First-principles data

formula; symmetry; theory; remark; result; experiment
Mg2GeO4; P-3m1; GGA-PBEsol; -; "elastic constant C33 321.7 GPa; elastic constant C44 62.86 GPa; highest zone-centre vibration of the computed cell 776.5 cm⁻¹; Poisson's ratio (Hill average) 0.266; longitudinal speed of sound in a polycrystal 7.035 km/s; transverse speed of sound in a polycrystal 3.973 km/s"; "Mg2GeO4 (Pnma): transverse speed of sound 4.22 km/s (polycrystal, 98.3% dense, 293 K, ultrasonic); Mg2GeO4 (olivine structure, Pnma): longitudinal speed of sound 7.4 km/s (polycrystal, bulk density 4.028 g/cm3)"
AuCsS₂; P4/mbm, No. 127; r²SCAN; -; "elastic constant C33 118.2 GPa; elastic constant C44 11.85 GPa; Poisson's ratio (Hill average) 0.286; longitudinal speed of sound in a polycrystal 2.825 km/s; transverse speed of sound in a polycrystal 1.547 km/s; elastic Debye temperature 166.1 K"; -
Sc₂SbBi; P6₃/mmc, No. 194; GGA-PBEsol; -; "elastic constant C33 106.0 GPa; elastic constant C44 58.47 GPa; Poisson's ratio (Hill average) 0.279"; -
Sc₂C₃N₆; R32, No. 155; GGA-PBEsol; -; "elastic constant C33 344.9 GPa; elastic constant C44 30.59 GPa; highest zone-centre vibration of the computed cell 2086 cm⁻¹; Poisson's ratio (Hill average) 0.346; longitudinal speed of sound in a polycrystal 7.695 km/s; transverse speed of sound in a polycrystal 3.734 km/s"; -
InAl3N2P2; P3m1; GGA-PBEsol; -; "elastic constant C33 237.4 GPa; elastic constant C44 39.96 GPa; Poisson's ratio (Hill average) 0.311; Vickers hardness (empirical estimate) 6.944 GPa; longitudinal speed of sound in a polycrystal 6.729 km/s; transverse speed of sound in a polycrystal 3.524 km/s"; -
Zr5Ag; P4/mmm; GGA-PBEsol; -; "elastic constant C33 135.6 GPa; elastic constant C44 57.39 GPa; Poisson's ratio (Hill average) 0.338; longitudinal speed of sound in a polycrystal 4.538 km/s; transverse speed of sound in a polycrystal 2.245 km/s; elastic Debye temperature 270.8 K"; -
La₃GeS₂; P3̄m1, No. 164; GGA-PBEsol; -; "elastic constant C33 97.00 GPa; elastic constant C44 59.61 GPa; Poisson's ratio (Hill average) 0.275; longitudinal speed of sound in a polycrystal 4.633 km/s; transverse speed of sound in a polycrystal 2.580 km/s; elastic Debye temperature 287.6 K"; -
Bi₂ZnSr₆; P6̄2m, No. 189; r²SCAN; -; "elastic constant C33 38.52 GPa; elastic constant C44 19.91 GPa; Poisson's ratio (Hill average) 0.240; longitudinal speed of sound in a polycrystal 3.100 km/s; transverse speed of sound in a polycrystal 1.812 km/s; elastic Debye temperature 176.7 K"; -
Ag₂TeI₆; R3̄, No. 148; PBEsol+D3; -; "elastic constant C33 33.24 GPa; elastic constant C44 11.67 GPa; Poisson's ratio (Hill average) 0.310"; -
Al₄Ru₅W; P4/mmm, No. 123; GGA-PBEsol; -; "elastic constant C33 353.6 GPa; elastic constant C44 135.6 GPa; Poisson's ratio (Hill average) 0.294; longitudinal speed of sound in a polycrystal 6.250 km/s; transverse speed of sound in a polycrystal 3.374 km/s; elastic Debye temperature 471.2 K"; -
Pt4CuAl3; Fmmm; GGA-PBEsol; doubtful: it relaxed to a cell whose proportions differ from the given one's by over 8%; "elastic constant C33 289.8 GPa; elastic constant C44 93.29 GPa; Poisson's ratio (Hill average) 0.316; longitudinal speed of sound in a polycrystal 4.896 km/s; transverse speed of sound in a polycrystal 2.539 km/s; elastic Debye temperature 351.7 K"; -
BiSn₂Ga; I4̄2d, No. 122; GGA-PBEsol; -; "elastic constant C33 59.10 GPa; elastic constant C44 22.95 GPa; Poisson's ratio (Hill average) 0.307; longitudinal speed of sound in a polycrystal 3.192 km/s; transverse speed of sound in a polycrystal 1.685 km/s; elastic Debye temperature 174.1 K"; -
Al₉Ir₂Ca; P6/mmm, No. 191; GGA-PBEsol; -; "elastic constant C33 107.6 GPa; elastic constant C44 58.36 GPa; Poisson's ratio (Hill average) 0.262"; -
V₇Ti₅; P3̄m1, No. 164; GGA-PBEsol; -; "elastic constant C33 181.9 GPa; elastic constant C44 5.27 GPa; Poisson's ratio (Hill average) 0.471; longitudinal speed of sound in a polycrystal 5.360 km/s; transverse speed of sound in a polycrystal 1.244 km/s; elastic Debye temperature 173.1 K"; -
Hf4TiC5; I4/m; GGA-PBEsol; -; "elastic constant C33 533.9 GPa; elastic constant C44 172.4 GPa; Poisson's ratio (Hill average) 0.198; longitudinal speed of sound in a polycrystal 6.578 km/s; transverse speed of sound in a polycrystal 4.037 km/s; elastic Debye temperature 582.7 K"; -
Mn₄Cr₃; I4/mmm, No. 139; GGA-PBEsol; -; "elastic constant C33 470.3 GPa; elastic constant C44 120.5 GPa; Poisson's ratio (Hill average) 0.305; longitudinal speed of sound in a polycrystal 7.511 km/s; transverse speed of sound in a polycrystal 3.976 km/s; elastic Debye temperature 599.9 K"; -
Cu₈Ge; I4/mmm, No. 139; GGA-PBEsol; -; "elastic constant C33 197.2 GPa; elastic constant C44 75.84 GPa; Poisson's ratio (Hill average) 0.364; longitudinal speed of sound in a polycrystal 4.946 km/s; transverse speed of sound in a polycrystal 2.284 km/s; elastic Debye temperature 337.4 K"; -
CdMg₂N₂; I4/mmm, No. 139; GGA-PBEsol; -; "elastic constant C33 328.6 GPa; elastic constant C44 28.02 GPa; Poisson's ratio (Hill average) 0.300; longitudinal speed of sound in a polycrystal 5.977 km/s; transverse speed of sound in a polycrystal 3.194 km/s; elastic Debye temperature 454.1 K"; -
Al₂SiSe; I4̄2d, No. 122; GGA-PBEsol; -; "elastic constant C33 95.14 GPa; elastic constant C44 39.46 GPa; highest zone-centre vibration of the computed cell 466.7 cm⁻¹; Poisson's ratio (Hill average) 0.289; longitudinal speed of sound in a polycrystal 6.052 km/s; transverse speed of sound in a polycrystal 3.298 km/s"; -
In₅P₄Sb; I4̄m2, No. 119; GGA-PBEsol; -; "elastic constant C33 83.69 GPa; elastic constant C44 37.15 GPa; Poisson's ratio (Hill average) 0.296; Vickers hardness (empirical estimate) 4.290 GPa"; -
Pd₇YSi₂; I4/mmm, No. 139; GGA-PBEsol; -; "elastic constant C33 262.6 GPa; elastic constant C44 42.35 GPa; Poisson's ratio (Hill average) 0.348; longitudinal speed of sound in a polycrystal 5.072 km/s; transverse speed of sound in a polycrystal 2.450 km/s; elastic Debye temperature 327.3 K"; -
Cu2SiSe4; I-42m; GGA-PBEsol; -; "elastic constant C33 73.28 GPa; elastic constant C44 21.15 GPa; Poisson's ratio (Hill average) 0.360; longitudinal speed of sound in a polycrystal 3.358 km/s; transverse speed of sound in a polycrystal 1.570 km/s; elastic Debye temperature 190.5 K"; -
Mn₅VTa₄; P4/mmm, No. 123; GGA-PBEsol; -; "elastic constant C33 497.3 GPa; elastic constant C44 80.53 GPa; Poisson's ratio (Hill average) 0.309; longitudinal speed of sound in a polycrystal 5.606 km/s; transverse speed of sound in a polycrystal 2.949 km/s; elastic Debye temperature 413.4 K"; -
Ir₃ZrY₂; P6₃/mmc, No. 194; GGA-PBEsol; -; "elastic constant C33 289.5 GPa; elastic constant C44 20.33 GPa; Poisson's ratio (Hill average) 0.369; longitudinal speed of sound in a polycrystal 4.330 km/s; transverse speed of sound in a polycrystal 1.971 km/s; elastic Debye temperature 248.2 K"; -